Within B3LYP, tetragonal lead zirconate titanate 50/50 (P4/mmm, tetragonal) is found to have a calculated smallest direct gap of 3.846 eV.

Within RPBE, trigonal magnesium germanium nitride (P3m1, trigonal) (+1% biaxial strain in the (0001) plane) (remark: without LO-TO splitting) is found to have a top optical phonon of 756 cm-1.

Ag2NiSn (Pm) (+0.75% biaxial strain in the (001) plane) was studied in DFT-PBEsol, where its longest distance from Sn to its first shell of neighbours equals 3.045 Å and its strain normal to the (001) plane equals -0.894 %.

rhombohedral Mg₂HfSiO₆ (R3, rhombohedral) was studied in HSE06@PBE, where its calculated smallest direct gap equals 6.695 eV.

Ba2HgFeS4 (P4/mmm) (-0.5% biaxial strain in the (110) plane) was studied in HSEsol, where its net moment equals 0.46 μB/atom.

Ag2CO3 (P21/m) was studied in DFT-r2SCAN, where its volume equals 12.5 Å³/atom. Experiment gives Ag2CO3 (P21/m) a volume of 12.57 Å³/atom (diffraction).

tetragonal zirconium(II) hydride was studied in DFT-r2SCAN (remark: without LO-TO splitting), where its top optical phonon equals 1330 cm-1.

hcp hafnium metal (P6₃/mmc, hexagonal) was studied in DFT-PBE (remark: without LO-TO splitting), where its top optical phonon equals 96 cm-1.